Volume, by material and method

Cl (Cmce): calculated: rev-vdW-DF2 25.78 Å³/atom; vdW-DF-cx 24.69 Å³/atom; PBEsol+D3(BJ) 23.89 Å³/atom; BLYP+D3 27.7 Å³/atom; DFT (LDA) 20.5 Å³/atom | expt.: 27.53 Å³/atom (22 K, diffraction); 29.12 Å³/atom (160 K, diffraction)
C2H8N2O3Pt (P212121): calculated: r2SCAN+rVV10 8.59 Å³/atom | expt.: 9.04 Å³/atom (298 K, diffraction)
Ba3BiO3Cl3 (Pnma): calculated: r2SCAN+rVV10 25.17 Å³/atom | expt.: 25.55 Å³/atom (diffraction)
Pr2O2Te (I4/mmm): calculated: hybrid DFT (HSE06) 21.79 Å³/atom; DFT-PBE 22.17 Å³/atom; DFT (r2SCAN) 21.93 Å³/atom; DFT-PBEsol 19.84 Å³/atom; PET-OMat-S (machine-learned potential) 21.99 Å³/atom | expt.: 21.16 Å³/atom (diffraction)
Ca2BiO2(AsO4) (Cmc21): calculated: DFT-PBE 15.27 Å³/atom; DFT-PBEsol 14.55 Å³/atom; DFT (r2SCAN) 14.69 Å³/atom; hybrid DFT (HSE06) 14.9 Å³/atom; r2SCAN+rVV10 14.43 Å³/atom | expt.: 14.75 Å³/atom (diffraction)
C5H4LiNO3S (P-1): calculated: r2SCAN+rVV10 10.52 Å³/atom | expt.: 10.97 Å³/atom (293 K, diffraction)
SiH (P-3m1): calculated: rev-vdW-DF2 16.15 Å³/atom; PET-MAD-S 1.6+D3(BJ) (machine-learned potential) 16.57 Å³/atom; HSE06+D3 15.38 Å³/atom; DFT-PBE 19.94 Å³/atom; DFT (LDA) 14.89 Å³/atom | expt.: 17.15 Å³/atom (diffraction)
KHgI3 (Pna21): calculated: r2SCAN+rVV10 40.58 Å³/atom | expt.: 46.80 Å³/atom (diffraction)